Simulation summary

[SevenNet-0 (machine-learned potential)] rhombohedral Ni9TiZrY in R3m, (0001) plane strained biaxially by +1%: energy relative to the unstrained cell = 2.134 meV/atom, mean in-plane stress, positive in tension = 2.508 GPa
[DFT-PBEsol] Au3InSn3 in R-3: formation energy = -0.1 eV per atom
[PBEsol+D3] Bi7SbS12 in Pm (remark: doubtful: it includes the strain energy of another functional's geometry): formation energy = -0.6 eV per atom
[vdW-DF-C09] cubic PbAg7 in Fm-3m (remark: doubtful: the k-mesh, or the interpolation on it, may be too coarse): density of states within about 0.2 eV of the Fermi level = 0.274 states/eV per atom
[DFT-PBEsol] tetragonal Pb2B2SiO7 in P-42_1m: hole mass (harmonic mean over directions) = 1.857 m_e
[DFT-r2SCAN] cubic Cu4CoNb in F-43m, +3% (001) biaxial strain, out-of-plane dimension fixed (remark: doubtful): energy relative to the unstrained cell = 28.19 meV/atom
[DFT-HSE06] tetragonal Zn4RbAs3 in P4/mmm: density = 5.187 g/cm³, mean distance to the nearest neighbour = 2.671 Å, lattice constant a = 4.180 Å, lattice constant c = 10.47 Å, mean distance from the Rb site to its 20 nearest neighbours = 3.975 Å [expt.: a = 4.171, c = 10.355 Å (200 K, diffraction)]
[DFT-PBEsol] trigonal Cd2MgF6 in P-31m, constrained to the MgZn2F6 lattice: bulk modulus = 175 GPa
[DFT-r2SCAN] monoclinic FeScNa2O4 in P2/m: net magnetic moment = 0.6 μB per atom
[DFT-HSE06] tetragonal Zn4PbS3Se2 in I4mm: density of states within about 0.2 eV of the Fermi level = 0.061 states/eV per atom
[MS-B86bl] IrPt in I41/amd: volume = 14 Å³ per atom
[DFT-HSE06] cubic FeMo3 in Pm-3n: bulk modulus = 244 GPa
[DFT-r2SCAN] trigonal Ga3B3As4Sb2 in P3m1, constrained to the Al3B3As4Sb2 lattice: theoretical band gap = 0.0 eV
[DFT-PBEsol] hexagonal Ni3LuSi2 in P6/mmm, (0001) plane strained biaxially by +1%: density of states within about 0.2 eV of the Fermi level = 0.653 states/eV per atom, energy relative to the unstrained cell = 2.124 meV/atom, mean in-plane stress, positive in tension = 2.940 GPa
[EV93] orthorhombic Au2SrGeS4 in I222: median energy of the optical transitions = 5.524 eV
[MACE-MPA-0 (machine-learned potential)] NbIr2Ni in Cmcm: formation energy = -0.5 eV per atom